Computed values

Formula	Space group	Method	Result	lab value
Sr4CuIn3	Pmm2	r2SCAN	minimum Cu–In interatomic distance 2.70 Å; closest In–In contact distance 3.04 Å; minimum Sr–Cu interatomic distance 3.17 Å; minimum Sr–In interatomic distance 3.32 Å	-
triclinic C3H4BN2Cl3	P-1, #2	r2SCAN+rVV10	bulk elastic modulus 14 GPa	-
trigonal ordered Ba0.5Ca0.5AuIn	P-3m1, #164	r2SCAN	ρλ along the worst axis 37.5 ×10⁻¹⁶ Ω m²	-
hexagonal Sc3NiIr2Sn3 intermetallic	P-62m, #189	r2SCAN	real permittivity ε′ at 633 nm 6.6; imaginary part of the dielectric constant at a wavelength of 633 nm 19	-
hexagonal RuNb3S6 (ruthenium niobium sulfide)	P6_322, #182	r2SCAN	electron occupation of the 4d subshell per ruthenium atom 7.0; occupied Ru 4d band centre relative to EF -2.99 eV; electron occupation of the 4d subshell per niobium atom 4.2; electron occupation of the 3p subshell per sulfur atom 4.4; occupied S 3p band centre relative to EF -4.60 eV	-
Ir3PtCu2B3	Amm2	r2SCAN	unscreened plasma frequency 4.62 eV; square root of the mean-square Fermi velocity 6.35 ×10⁵ m/s; figure of merit ρ0λ 15.5 ×10⁻¹⁶ Ω m²; minimum plasma energy ħω_p 3.64 eV; highest plasma frequency ωp in any direction 5.05 eV; ρλ product along the best axis 12.2 ×10⁻¹⁶ Ω m²	-
triclinic C18H20CuN6O8	P-1, #2	r2SCAN+rVV10	paramagnetic Curie temperature θp -0.51 K	-
hexagonal Cs3Cr2H9 (cesium chromium hydride)	P6_3/mmc, #194	r2SCAN	mean Bader charge on cesium atoms 0.82 e; mean Bader charge on chromium atoms 1.24 e; mean Bader charge on hydrogen atoms -0.55 e	-
triclinic platinum(IV) pyrophosphate	P-1, #2	r2SCAN	atomisation energy per atom including spin-orbit effects 4.96 eV/atom	-
tetragonal arsenic(V) fluoride	I4/m, #87	r2SCAN+rVV10	elastic stiffness constant C16 -0.1 GPa	-
BaMn2O4	P21/m	r2SCAN+U	E_form -2.38 eV/atom	-
tetragonal Ca2Cu3GaAl4 intermetallic	P-4m2, #115	r2SCAN	L* value 81; CIE a* -1; yellowness (b*) 7; C* (CIELAB color) 7	-
delafossite CuRhO2	R-3m	r2SCAN	electron effective mass 0.59 m_0	-
tetragonal Sr2IrCu3Ge4 (strontium iridium copper germanide)	P-4m2, #115	r2SCAN	ρλ along the worst axis 41.6 ×10⁻¹⁶ Ω m²	-
CaAg(SO4)2	P-1	r2SCAN shifted to the HSE06 gap	principal refractive index at 589 nm (32° from b) 1.67; 589 nm refractive index for polarization 35° off the c-axis 2.20; index of refraction along a at a wavelength of 589 nm 3.39	-
tetragonal ScIr5Ga4 intermetallic	P4/mmm, #123	r2SCAN	density of states at the Fermi level with spin-orbit coupling 0.25 per eV per atom	-
rhombohedral Y8Si3Te4Se	R-3m, #166	r2SCAN+rVV10	minimum Y–Si interatomic distance 2.85 Å; minimum Y–Se interatomic distance 2.93 Å; minimum Y–Te interatomic distance 3.08 Å	-
tetragonal LaGdO2Te	I4mm, #107	HSE06	calculated band gap 2.38 eV	-
Pd3AuSn	Cmcm	r2SCAN	D(EF) 0.35 per eV per atom	-
tetragonal InGeMoO6	P4_2nm, #102	r2SCAN+U	magnitude of the Ge quadrupole coupling constant 23.3 MHz; maximum germanium nuclear quadrupole resonance (NQR) frequency 3.72 MHz; principal component of the electric field gradient at the molybdenum site 8.60 ×10²¹ V/m²; Mo-site field-gradient asymmetry parameter 0.73; magnitude of the Mo quadrupole coupling constant 4.57 MHz; maximum molybdenum nuclear quadrupole resonance (NQR) frequency 1.27 MHz	-
monoclinic La2NiGaO6 (lanthanum nickel gallium oxide)	C2/m, #12	r2SCAN+U	calculated band gap 0.30 eV	-
hexagonal CeRu3Si2 (cerium ruthenium silicide)	P6/mmm, #191	r2SCAN	interband ε2 at 3 eV 15; interband ε2 at 5 eV 7.7	-
orthorhombic Mo2RhPt5 intermetallic	Amm2, #38	r2SCAN	unscreened free-electron (Drude) plasma energy 4.13 eV; smallest principal Drude plasma energy ħω_p 2.60 eV; opaque-surface solar absorptance α_sol 33 %; visible light transmittance of a 10 nm film 10 %; spectral width of the hyperbolic regime 0.00 eV; absorptive part ε2 of the interband dielectric function averaged from 800 to 2500 nm 62	-
tetragonal La2Co2O3Se2	I4/mmm, #139	r2SCAN	largest sphere-integrated spin magnetisation 2.38 Bohr magnetons; min E(other magnetic orders) − min E(altermagnetic orders) -42 meV per magnetic atom	ordered moment = 3.5 μB (for Co, at 10 K, by neutron diffraction, on a powder)